Computed values

At the optB88-vdW level, Sr₃C (space group Cmme) (pressure: 1 GPa) shows an average volume per atom of 34.4 Å³ per atom.
According to PBEsol, Zr8Pt4Zn3Hg (space group Immm) (+3% biaxial strain in the (001) plane) has an average volume per atom of 18.4 Å³ per atom.
According to SevenNet-l3i5 (machine-learned potential), Ir₄Hf₃Si₄ (space group Immm) has an average volume per atom of 15.8 Å³ per atom.
At the SevenNet-0 (machine-learned potential) level, WTiHf₂C₄ (space group C2/m) shows an average volume per atom of 11.4 Å³ per atom.
According to HSE06, PbInTlCaCl₆ (space group R3) has an average volume per atom of 32.8 Å³ per atom.
According to r2SCAN+rVV10, ZrHfS₂Se₂ (space group P1) has an average volume per atom of 24.0 Å³ per atom.
According to rVV10, CSe2 (space group Pbcn) (at 4 GPa) has an average volume per atom of 22.9 Å³ per atom.
According to HSE06, ZnCu₂GeS₂Se₂ (space group C2) has an average volume per atom of 20.4 Å³ per atom.
At the PBEsol level, Pb₃In₈ (space group C2/m) shows an average volume per atom of 26.5 Å³ per atom.
At the PBEsol level, BiAg₂LaS₄ (space group P2/m) shows an average volume per atom of 21.6 Å³ per atom.
At the PBEsol level, Ca3Ag2Sn (space group P4/mmm) shows an average volume per atom of 25.0 Å³ per atom.
At the SevenNet-l3i5 (machine-learned potential) level, In2AlSb3 (space group Cmmm) shows an average volume per atom of 27.3 Å³ per atom.
At the MACE-MPA-0 (machine-learned potential) level, RuSrBa₂O₆ (space group I4/m) shows an average volume per atom of 16.1 Å³ per atom.
At the r2SCAN level, Au₃Pd₂La₂ (space group C2/m) shows an average volume per atom of 21.7 Å³ per atom.
At the r2SCAN level, AgAlO2 (space group P63/mmc) (+1.2% biaxial strain in the (11-20) plane) shows an average volume per atom of 11.2 Å³ per atom. In experiments on unstrained AgAlO2 (P63/mmc), the volume is 11.09 Å³/atom (diffraction).
At the PET-OMat-S (machine-learned potential) level, RhFe₃Si₄ (space group R3) shows an average volume per atom of 11.6 Å³ per atom.
At the BEEF-vdW level, Sn₄AgAuPd₄ (space group Pm) shows an average volume per atom of 20.8 Å³ per atom.
At the PBEsol level, CuNiLa₂Si₄ (space group Amm2) (biaxial ε∥ = +2.4%, (001) plane) shows an average volume per atom of 18.3 Å³ per atom.
According to r2SCAN+rVV10, Pb₄Sb₆S₁₃ (space group P1) (pressure: 1 GPa) has an average volume per atom of 24.2 Å³ per atom. Measurements on Pb4Sb6S13 (P1) at ambient pressure find a volume of 25.01 Å³/atom (diffraction).
At the r2SCAN+D3(BJ) level, Sn₂NbS₆ (space group C2/m) (+3% strain applied along the [001] axis) shows an average volume per atom of 22.6 Å³ per atom.
According to r2SCAN+D3(BJ), TeAsBr (space group C2/m) has an average volume per atom of 28.6 Å³ per atom.
According to PBEsol, V6Cu3Ag (space group Amm2) (+2% biaxial strain in the (100) plane) has an average volume per atom of 13.3 Å³ per atom.
According to HSE06+D3, Pt₂TiSSe₅ (space group Cm) has an average volume per atom of 21.4 Å³ per atom.
According to PET-OMat-S (machine-learned potential), Pb₃Pd (space group Pmmn) has an average volume per atom of 27.7 Å³ per atom.